Crystal & Space group & Case & Functional & Remark & Result & measured \\
\hline
TiZrBa2O6 & Pmm2, orthorhombic & relaxed from Pm & r2SCAN & doubtful: it includes the strain energy of another functional's geometry & formation energy -3.51 eV/atom & - \\
bismuth orthovanadate & Cmmm, orthorhombic & - & LDA & - & volume 12.5 Å³/atom & BiVO4 (Pbcn): volume = 13.46 Å³/atom (diffraction) \\
Fe3GaB & Pm-3m & spins alternating (111) planes & PBE & - & density of states within about 0.4 eV of the Fermi level 0.795 states/eV per atom; largest spin moment on one atom 2.132 μB; energy relative to the ferromagnetic start 18.22 meV per Fe atom & - \\
Sn3Si5 & P-43m & - & PBEsol & - & bulk modulus 68 GPa & - \\
TaVCSi & R3m, rhombohedral & - & LAK & - & calculated band gap 0.00 eV & - \\
spinel mercury thiochromite & - & - & MACE-MPA-0 (machine-learned potential) & - & volume 19.8 Å³/atom & - \\
Cr2I2ClBr3 & - & sheet, +0.5% biaxial strain in its plane & MACE-MPA-0+D3(BJ) (machine-learned potential) & - & energy relative to the unstrained cell 0.315 meV/atom; mean in-plane stress, positive in tension 0.219 N/m & - \\
Pd4MnMgLi2 & R-3m, rhombohedral & - & PET-OMat-S (machine-learned potential) & - & bulk modulus 92 GPa & - \\
TiIn2MnO6 & P-6m2, hexagonal & uniaxially strained by -1% along [11-20] & LDA & - & largest spin moment on one atom 3.117 μB; energy relative to the unstrained cell 0.768 meV/atom; uniaxial stress, positive in tension -1.941 GPa & - \\
FePtNi6 & Cmcm & - & PET-OMat-S (machine-learned potential) & - & lowest optical phonon at the zone centre (negative if imaginary) 96.39 cm⁻¹ & - \\
Sn3Si7 & R3m & +2% uniaxial strain along [11-20] & PBEsol & - & volume 24.2 Å³/atom & - \\
Mn2NCl & P3m1 & +2.4% biaxial strain in the (0001) plane, other dimensions held & PBE & - & density of states within about 0.2 eV of the Fermi level 0.594 states/eV per atom; mean Fermi velocity 1.765 10⁵ m/s; spin polarisation near the Fermi level 21.59 %; largest spin moment on one atom 3.301 μB; energy relative to the unstrained cell 15.60 meV/atom; mean in-plane stress, positive in tension 7.560 GPa & - \\
Cs2AgAlF6 & Fm-3m & - & PBEsol & - & lattice constant a 8.646 Å; density 5.289 g/cm³; mean distance to the nearest neighbour 2.149 Å & a = 8.729 Å (cubic elpasolite, high-pressure form) \\
SnHf2O6 & P-3m1, trigonal & at a pressure of 10 GPa & GW (G0W0 from PBEsol) & - & calculated band gap 4.38 eV & - \\
CrMn2Sr5O10 & I4/mmm, tetragonal & - & r2SCAN & - & largest spin moment on one atom 3.520 μB & - \\
barium boride & Pm-3m, cubic & - & r2SCAN & - & density 4.320 g/cm³; mean distance to the nearest neighbour 1.954 Å; lattice constant a 4.267 Å; mean distance from the Ba site to its 24 nearest neighbours 3.143 Å & density = 4.36 g/cm³ (cubic, 289 K), a = 4.29 Å (CaB6 type) \\
Ga3InO6 & R3 & - & PBE & - & mean electron effective mass 0.19 m_e & - \\
Zn3CdSe2Te2 & Pm, monoclinic & at a pressure of 1.5 GPa & HSE06@PBE & - & calculated smallest direct gap 1.509 eV & - \\
rock-salt vanadium(III) nitride & - & - & PBE & - & formation energy -1.00 eV/atom & formation enthalpy = -217.3 kJ/mol (B1) \\
anti-NiAs-type niobium(III) nitride & - & (0001)-plane biaxial strain: +1.6%, cell clamped out of plane & MACE-MPA-0 (machine-learned potential) & - & lowest optical phonon at the zone centre (negative if imaginary) 176.3 cm⁻¹ & - \\
InGaZnO4 & R3m & -1.5% biaxial strain in the (0001) plane & PBE+D3(BJ) & - & hole mass (harmonic mean over directions) 0.991 m_e; energy relative to the unstrained cell 4.443 meV/atom; mean in-plane stress, positive in tension -4.151 GPa & - \\
InSc4N5 & C2/m, monoclinic & uniaxial strain ∥ [010]: -1.5%, transverse dimensions constant & PBE & - & calculated smallest direct gap 1.324 eV & - \\
ZnTiO3 & Pna21 & +3% biaxial strain in the (001) plane, other dimensions held & PET-OMat-S+D3(BJ) (machine-learned potential) & - & lowest optical phonon at the zone centre (negative if imaginary) 63.67 cm⁻¹ & - \\
HfW3Mo2N6 & P-3m1 & -1% biaxial strain in the (0001) plane & PBEsol & - & density of states within about 0.4 eV of the Fermi level 0.388 states/eV per atom; energy relative to the unstrained cell 4.948 meV/atom; mean in-plane stress, positive in tension -7.200 GPa & - \\